Computed values

Sr2FeTaO6 (P4/mmm), uniaxially strained by +1.5% along [100] by r2SCAN → c-axis length 8.064 angstrom, ρ 6.587 g/cc, nearest-neighbor distance averaged over all atoms 2.109 angstrom, shortest center-to-vertex distance in the O coordination polyhedron 1.952 angstrom, maximum distance from O to its first-shell neighbors 2.080 angstrom, mean transverse normal strain -0.357 %
orthorhombic tridymite (SiO2) (C222_1), uniaxially strained by +3% along [010] by PBEsol (remark: doubtful) → c-axis length 8.244 angstrom, mean transverse normal strain -0.450 % [experiment: SiO2 (C2221): a = 5.034, b = 8.755, c = 8.212 Å (diffraction, on the paper's own axes)]
Ba2TiZrO6 (P4/mmm), uniaxially strained by +1% along [100] by r2SCAN → c-axis length 4.115 angstrom, ρ 6.109 g/cc, nearest-neighbor distance averaged over all atoms 2.187 angstrom, shortest center-to-vertex distance in the Ti coordination polyhedron 1.985 angstrom, maximum distance from Ti to its first-shell neighbors 2.057 angstrom, mean transverse normal strain -0.234 %
MnFe2Al (I4/mmm), (100) biaxial strain, ε = +1% by PBEsol → c-axis length 5.645 angstrom, ρ 7.230 g/cc, nearest-neighbor distance averaged over all atoms 2.422 angstrom, shortest center-to-vertex distance in the Mn coordination polyhedron 2.422 angstrom, maximum distance from Mn to its first-shell neighbors 2.449 angstrom, out-of-plane strain ε⊥ for the (100) orientation -0.507 %
Bi3InS3Se3 (R3m), (001) biaxial strain, ε = +2% by PBE+D3(BJ) → c-axis length 54.10 angstrom, ρ 6.749 g/cc, nearest-neighbor distance averaged over all atoms 2.805 angstrom, shortest center-to-vertex distance in the Bi coordination polyhedron 2.750 angstrom, maximum distance from Bi to its first-shell neighbors 3.077 angstrom, out-of-plane strain ε⊥ for the (001) orientation -2.252 %
MnO (R-3m), uniaxially strained by +1% along [11-20] by PBEsol → c-axis length 7.259 angstrom, ρ 5.648 g/cc, nearest-neighbor distance averaged over all atoms 2.173 angstrom, shortest center-to-vertex distance in the Mn coordination polyhedron 2.173 angstrom, maximum distance from Mn to its first-shell neighbors 2.194 angstrom, mean transverse normal strain -0.366 % [experiment: unstrained MnO (manganosite, Fm-3m): density 5.364 g/cm³; unstrained MnO (rhombohedrally distorted rock salt, R-3m): a = 3.149, c = 7.591 Å (powder, neutron total scattering)]
2H-InCuO2 (P63/mmc), at 3 GPa by PBE (remark: doubtful) → c-axis length 11.65 angstrom
In2AsSb (P-4m2), -1.5% biaxial strain in the (100) plane by r2SCAN → c-axis length 6.243 angstrom, ρ 5.670 g/cc, nearest-neighbor distance averaged over all atoms 2.694 angstrom, shortest center-to-vertex distance in the As coordination polyhedron 2.658 angstrom, maximum distance from As to its first-shell neighbors 2.677 angstrom, out-of-plane strain ε⊥ for the (100) orientation 1.118 %
Tl6TeO6 (R-3), uniaxially strained by +2.25% along [1-100] by PBE → c-axis length 11.15 angstrom, ρ 7.844 g/cc, nearest-neighbor distance averaged over all atoms 2.176 angstrom, shortest center-to-vertex distance in the O coordination polyhedron 1.972 angstrom, maximum distance from O to its first-shell neighbors 1.978 angstrom, mean transverse normal strain -0.899 %
K2NiF4-type La2CoO4, uniaxially strained by +2% along [100] by PBE (remark: doubtful) → c-axis length 12.78 angstrom, shortest center-to-vertex distance in the O coordination polyhedron 1.901 angstrom
Hg5S4Te (I-4m2), +3% biaxial strain in the (100) plane by r2SCAN → c-axis length 30.88 angstrom, ρ 7.271 g/cc, nearest-neighbor distance averaged over all atoms 2.633 angstrom, shortest center-to-vertex distance in the S coordination polyhedron 2.603 angstrom, maximum distance from S to its first-shell neighbors 2.627 angstrom, out-of-plane strain ε⊥ for the (100) orientation -2.894 %
WC-type MoN, (10-10) biaxial strain, ε = -3% by PBEsol → c-axis length 2.741 angstrom, ρ 9.592 g/cc, nearest-neighbor distance averaged over all atoms 2.123 angstrom, shortest center-to-vertex distance in the N coordination polyhedron 2.123 angstrom, maximum distance from N to its first-shell neighbors 2.157 angstrom, out-of-plane strain ε⊥ for the (10-10) orientation 2.199 % [experiment: unstrained MoN (Bh, P-6m2): a = 2.87, c = 2.81 Å; unstrained MoN (hexagonal): density 9.2 g/cm³ (298 K)]
h-BN (P6_3/mmc), uniaxially strained by -0.8% along [11-20] by rev-vdW-DF2 → c-axis length 6.545 angstrom, ρ 2.323 g/cc, nearest-neighbor distance averaged over all atoms 1.443 angstrom, shortest center-to-vertex distance in the N coordination polyhedron 1.443 angstrom, maximum distance from N to its first-shell neighbors 1.449 angstrom, mean transverse normal strain 0.068 % [experiment: unstrained BN (hexagonal, P63/mmc): density 2.2 g/cm³; unstrained BN (hexagonal, graphite-like, P63/mmc): a = 2.504, c = 6.674 Å]
TiTa3NbC5 (R3m), +2.25% biaxial strain in the (10-10) plane by PBE → c-axis length 39.37 angstrom, ρ 10.84 g/cc, nearest-neighbor distance averaged over all atoms 2.223 angstrom, shortest center-to-vertex distance in the C coordination polyhedron 2.195 angstrom, maximum distance from C to its first-shell neighbors 2.282 angstrom, out-of-plane strain ε⊥ for the (10-10) orientation -1.345 %
La2ScAlO6 (I4/m), uniaxially strained by +2% along [100] by PBEsol → c-axis length 7.816 angstrom, ρ 6.181 g/cc, nearest-neighbor distance averaged over all atoms 2.030 angstrom, shortest center-to-vertex distance in the O coordination polyhedron 1.873 angstrom, maximum distance from O to its first-shell neighbors 2.088 angstrom, mean transverse normal strain -0.469 %
CoNiCu (I4mm), (100) biaxial strain, ε = -2% by PBEsol → c-axis length 10.37 angstrom, ρ 9.602 g/cc, nearest-neighbor distance averaged over all atoms 2.397 angstrom, shortest center-to-vertex distance in the Co coordination polyhedron 2.387 angstrom, maximum distance from Co to its first-shell neighbors 2.503 angstrom, out-of-plane strain ε⊥ for the (100) orientation 1.584 %
NiO (P42/mmc), -1% uniaxial strain along [100] by PBEsol → c-axis length 4.975 angstrom, ρ 6.496 g/cc, nearest-neighbor distance averaged over all atoms 1.860 angstrom, shortest center-to-vertex distance in the Ni coordination polyhedron 1.859 angstrom, maximum distance from Ni to its first-shell neighbors 1.865 angstrom, mean transverse normal strain 0.238 % [experiment: unstrained NiO (cubic, Fm-3m): density 6.67 g/cm³ (298 K)]
KLiNb2O6 (R3m), (0001) biaxial strain, ε = +0.8% by r2SCAN (remark: doubtful) → c-axis length 16.21 angstrom
Na2Pb2Cl3I3 (P-4m2), at 2 gigapascals by PBE (remark: doubtful) → c-axis length 12.60 angstrom
AuCdSn2 (P-3m1), +3% biaxial strain in the (10-10) plane by PBEsol → c-axis length 5.777 angstrom, ρ 9.030 g/cc, nearest-neighbor distance averaged over all atoms 2.837 angstrom, shortest center-to-vertex distance in the Sn coordination polyhedron 2.820 angstrom, maximum distance from Sn to its first-shell neighbors 3.112 angstrom, out-of-plane strain ε⊥ for the (10-10) orientation -3.199 %
TaNbC2 (P-6m2), (10-10) biaxial strain, ε = +2.4% by PBE → c-axis length 10.98 angstrom, ρ 10.43 g/cc, nearest-neighbor distance averaged over all atoms 2.231 angstrom, shortest center-to-vertex distance in the Ta coordination polyhedron 2.195 angstrom, maximum distance from Ta to its first-shell neighbors 2.356 angstrom, out-of-plane strain ε⊥ for the (10-10) orientation -1.422 %
β-Si3N4, uniaxially strained by +2.4% along [1-100] by PBE → c-axis length 2.920 angstrom, ρ 3.094 g/cc, nearest-neighbor distance averaged over all atoms 1.751 angstrom, shortest center-to-vertex distance in the N coordination polyhedron 1.749 angstrom, maximum distance from N to its first-shell neighbors 1.766 angstrom, mean transverse normal strain -0.632 % [experiment: unstrained Si3N4 (β (hP14), P63/m): a = 7.608, c = 2.911 Å; unstrained Si3N4 (β, P63/m): density 3200 kg/m³]
RuCo3Si4 (R3), uniaxially strained by -4.5% along [1-100] by PBEsol → c-axis length 7.908 angstrom, ρ 7.343 g/cc, nearest-neighbor distance averaged over all atoms 2.287 angstrom, shortest center-to-vertex distance in the Ru coordination polyhedron 2.316 angstrom, maximum distance from Ru to its first-shell neighbors 2.835 angstrom, mean transverse normal strain 1.395 %
W3Mo2N5 (P-6m2), uniaxially strained by -0.8% along [11-20] by PBEsol → c-axis length 14.36 angstrom, ρ 13.52 g/cc, nearest-neighbor distance averaged over all atoms 2.161 angstrom, shortest center-to-vertex distance in the N coordination polyhedron 2.145 angstrom, maximum distance from N to its first-shell neighbors 2.214 angstrom, mean transverse normal strain 0.189 %
HgZnSiSe2S2 (P-4), (110) biaxial strain, ε = +3% by PBEsol → c-axis length 11.67 angstrom, ρ 5.137 g/cc, nearest-neighbor distance averaged over all atoms 2.305 angstrom, shortest center-to-vertex distance in the Se coordination polyhedron 2.299 angstrom, maximum distance from Se to its first-shell neighbors 2.671 angstrom, out-of-plane strain ε⊥ for the (110) orientation -1.270 %
Na2CaNI (P4/mmm), uniaxially strained by +3% along [100] by PBE → c-axis length 4.721 angstrom, ρ 3.170 g/cc, nearest-neighbor distance averaged over all atoms 2.630 angstrom, shortest center-to-vertex distance in the I coordination polyhedron 3.412 angstrom, maximum distance from I to its first-shell neighbors 3.550 angstrom, mean transverse normal strain -0.526 %
YScInN3 (I4mm), (100) biaxial strain, ε = +2% by r2SCAN → c-axis length 14.33 angstrom, ρ 6.020 g/cc, nearest-neighbor distance averaged over all atoms 2.281 angstrom, out-of-plane strain ε⊥ for the (100) orientation -1.022 %
α-AgF2 (Pbca), (001) biaxial strain, ε = +3% by r²SCAN+D3(BJ) (remark: doubtful) → c-axis length 5.351 angstrom [experiment: AgF2 (orthorhombic Pbca): a = 5.568, b = 5.831, c = 5.101 Å (single crystal, single-crystal X-ray diffraction, on the paper's own axes)]
MoP (P6_3/mmc), (10-10) biaxial strain, ε = +3% by PBEsol → c-axis length 13.12 angstrom, ρ 7.191 g/cc, nearest-neighbor distance averaged over all atoms 2.456 angstrom, shortest center-to-vertex distance in the Mo coordination polyhedron 2.451 angstrom, maximum distance from Mo to its first-shell neighbors 2.493 angstrom, out-of-plane strain ε⊥ for the (10-10) orientation -2.382 % [experiment: unstrained MoP (P-6m2): density 7.34 g/cm³]
CdMgSn2O6 (R3), (11-20) biaxial strain, ε = -2.4% by PBE → c-axis length 14.29 angstrom, ρ 6.412 g/cc, nearest-neighbor distance averaged over all atoms 2.070 angstrom, shortest center-to-vertex distance in the O coordination polyhedron 2.046 angstrom, maximum distance from O to its first-shell neighbors 2.215 angstrom, out-of-plane strain ε⊥ for the (11-20) orientation 1.822 %
HfSSe (P6_3mc) by PBE+D3(BJ) (remark: doubtful) → c-axis length 12.00 angstrom
NaBa3BiO6 (R-3c), uniaxially strained by +2% along [1-100] by LDA → c-axis length 11.96 angstrom, ρ 6.633 g/cc, nearest-neighbor distance averaged over all atoms 2.284 angstrom, shortest center-to-vertex distance in the Na coordination polyhedron 2.441 angstrom, maximum distance from Na to its first-shell neighbors 2.473 angstrom, mean transverse normal strain -0.563 %